DFT results

Cr<sub>3</sub>Sn (Pm-3n) was studied in LDA (remark: without LO-TO splitting), where its highest-frequency Γ mode without LO–TO splitting equals 307 cm-1.
ordered BaSrSi<sub>0.5</sub>Ge<sub>0.5</sub> (P-4m2) was studied in vdW-DF-C09 (remark: without LO-TO splitting), where its highest-frequency Γ mode without LO–TO splitting equals 200 cm-1.
ZnGe<sub>2</sub>O<sub>5</sub> (P-1) was studied in MACE-MPA-0+D3(BJ) (machine-learned potential) (remark: without LO-TO splitting), where its highest-frequency Γ mode without LO–TO splitting equals 785 cm-1.
BaRh<sub>3</sub>Ni<sub>2</sub> (P6/mmm) was studied in GGA-PBEsol (remark: without LO-TO splitting), where its highest-frequency Γ mode without LO–TO splitting equals 274 cm-1.
ordered MoSSe<sub>0.5</sub>Te<sub>0.5</sub> (P3m1) was studied in r²SCAN+D3(BJ) (remark: without LO-TO splitting), where its highest-frequency Γ mode without LO–TO splitting equals 435 cm-1.
L12 YPt<sub>3</sub> (Pm-3m) was studied in r²SCAN (remark: without LO-TO splitting), where its highest-frequency Γ mode without LO–TO splitting equals 197 cm-1.
Within PET-MAD-S 1.6 (machine-learned potential), La<sub>2</sub>Pt<sub>4</sub>InSi<sub>3</sub> (P-4m2) (remark: without LO-TO splitting) is found to have a highest-frequency Γ mode without LO–TO splitting of 328 cm-1.
Within PET-OMat-S (machine-learned potential), Ti6PdSe2 (P-62m) (remark: without LO-TO splitting) is found to have a highest-frequency Γ mode without LO–TO splitting of 294 cm-1.
Within PET-OMat-S (machine-learned potential), YAl<sub>5</sub>B<sub>2</sub>N<sub>8</sub> (P3m1) (remark: without LO-TO splitting) is found to have a highest-frequency Γ mode without LO–TO splitting of 1123 cm-1.
ScNbO4 (Cmmm) was studied in GGA-PBEsol (remark: without LO-TO splitting), where its highest-frequency Γ mode without LO–TO splitting equals 795 cm-1.
Within r²SCAN, Fe<sub>2</sub>CoAlC (P4/mmm) (remark: doubtful; without LO-TO splitting) is found to have a highest-frequency Γ mode without LO–TO splitting of 675 cm-1.
In the lab, C14H10 (P21) at ambient pressure shows a highest zone-centre phonon of 3088 cm⁻¹ (295 K, Raman scattering). phenanthrene (C<sub>14</sub>H<sub>10</sub>) (at 3 GPa) was studied in MACE-MPA-0+D3(BJ) (machine-learned potential) (remark: doubtful: it relaxed to a cell whose proportions differ from the given one's by over 8%; without LO-TO splitting), where its highest-frequency Γ mode without LO–TO splitting equals 3200 cm-1.